First-principles data

Q: What does HSE06, on the structure from r²SCAN, of the electrons alone, at long wavelengths give for MnLi2SiS4 [I-4]?
A: The double refraction is 0.051 and the refraction index is 2.043.

Task: estimate the HSE06, on the structure from r²SCAN, of the electrons alone, at long wavelengths result for CrP2O7 [P2_1].
Answer: double refraction 0.249 and refraction index 1.901

When ZnCaSi2O6 (C2/c) is measured, the refractive index is 1.72 (powder, at 589 nm, middle principal value, optical microscopy).
Q: What does r²SCAN, of the electrons alone, at long wavelengths give for petedunnite (ZnCaSi2O6)?
A: The double refraction is 0.039 and the refraction index is 1.748.

Q: What does r²SCANh, of the electrons alone, at long wavelengths give for Ti2RaO5 [Pnma]?
A: The double refraction is 0.020 and the refraction index is 2.034.

Q: What does r²SCAN, of the electrons alone, at long wavelengths give for BiLaF6 [Amm2]?
A: The double refraction is 0.075 and the refraction index is 1.744.

Task: estimate the r²SCAN, of the electrons alone, at long wavelengths result for InSiS3 [P-31m].
Answer: double refraction 0.485 and refraction index 2.500

Task: estimate the r²SCAN, of the electrons alone, at long wavelengths result for In2TeS2 [I41md].
Answer: double refraction 0.063 and refraction index 2.350

Task: estimate the r²SCAN0, of the electrons alone, at long wavelengths result for TaLaBa2O6 [C2/m].
Answer: double refraction 0.016 and refraction index 1.976